First-principles data

tetragonal Ag3AuY2 in P4mm was studied in DFT-r2SCAN, where its atomic volume equals 21.1 Å³/atom.
Within DFT-r2SCAN, monoclinic Cu2GeS3 is found to have an atomic volume of 18.3 Å³/atom.
tetragonal ordered Ge0.2Si0.8 in I-4m2 was studied in GFN1-xTB (tight binding), where its atomic volume equals 22.4 Å³/atom.
tetragonal Zn8Mo in I4/mmm was studied in DFT-PBEsol, where its atomic volume equals 13.9 Å³/atom.
tetragonal Zr2HfSiO8 in I-42m was studied in MS0, where its atomic volume equals 10.6 Å³/atom.
Within WC, monoclinic ordered Sr2OI0.5Br1.5 in Cm is found to have an atomic volume of 27.7 Å³/atom.
tetragonal AuPtCa2 in P4/mmm was studied in TM, where its atomic volume equals 21.9 Å³/atom.
Within HISS, Sn5Ge4Si in R3m is found to have an atomic volume of 28.1 Å³/atom.
Within DFT-r2SCAN, trigonal SnSiC in P-3m1 is found to have an atomic volume of 17.9 Å³/atom.
Within r2SCAN+D3(BJ), rhombohedral Al2YSc2N5 in R3m is found to have an atomic volume of 10.6 Å³/atom.
Within DFT (LDA), HfAuZn2 in F-43m is found to have an atomic volume of 15.9 Å³/atom.
Within DFT-PBEsol, monoclinic CsNO2 in C2 is found to have an atomic volume of 24.3 Å³/atom.
WTi2C3 in Cm was studied in r2SCAN+SOC, where its atomic volume equals 10.6 Å³/atom.
Within SevenNet-l3i5 (machine-learned potential), tetragonal NiPt2Mo in P4/mmm is found to have an atomic volume of 14.4 Å³/atom.
Within AM05, rhombohedral In2Ti2N in R-3m is found to have an atomic volume of 16.1 Å³/atom.
Within SCAN, zinc blende AlAs in F-43m (under 4.5 GPa pressure) is found to have an atomic volume of 21.6 Å³/atom. In experiments on AlAs (F-43m) at ambient pressure, the volume is 22.67 Å³/atom (diffraction).
tetragonal TiAg2BeSe4 in I-42m was studied in PBEsol+U, where its atomic volume equals 22.8 Å³/atom.
Within GFN1-xTB (tight binding), Ge3Si in P-4m2 (+3% uniaxial strain along [001]) is found to have an atomic volume of 24.0 Å³/atom.
Within r2SCAN+rVV10, wolframite-type InVO4 in P2/c is found to have an atomic volume of 10.9 Å³/atom. In experiments on InVO4 (Cmcm), the volume is 13.53 Å³/atom (diffraction).
tetragonal CuPtW in P4/nmm was studied in HISS+SOC, where its atomic volume equals 14.1 Å³/atom.
hexagonal VYB4 in P6/mmm was studied in DFT (LDA), where its atomic volume equals 9.2 Å³/atom.
Within DFT-PBEsol, tetragonal AgLaO in P4/nmm is found to have an atomic volume of 20.5 Å³/atom.
Within MACE-MPA-0 (machine-learned potential), monoclinic ordered ZnS0.25Se0.75 in Cm is found to have an atomic volume of 22.8 Å³/atom.
rhombohedral Y4Sr2BaO9 in R3 was studied in DFT-PBEsol, where its atomic volume equals 16.1 Å³/atom.
Within DFT-PBEsol, cubic PdScAs in F-43m is found to have an atomic volume of 18.5 Å³/atom.
Within rVV10, In2BiSbS2 in Cm (-2% uniaxial strain along [010]) is found to have an atomic volume of 30.3 Å³/atom.
Within DFT (LDA), tetragonal AlAu5 in P4/mmm is found to have an atomic volume of 16.3 Å³/atom.
Within DFT-r2SCAN, orthorhombic RuTa5 in Cmmm (under uniaxial strain of +4.5% in the [100] direction) is found to have an atomic volume of 17.4 Å³/atom.
Within HISS+SOC, CaAgCuSi2 in F222 is found to have an atomic volume of 17.8 Å³/atom.
Within DFT-r2SCAN, orthorhombic ordered Mg0.25Cd0.75Te in Amm2 is found to have an atomic volume of 34.9 Å³/atom.
Within optB88-vdW, tetragonal MoTa3 in P4/nmm is found to have an atomic volume of 17.4 Å³/atom.
Within SevenNet-l3i5 (machine-learned potential), Zr3Si in Pm-3n is found to have an atomic volume of 19.8 Å³/atom.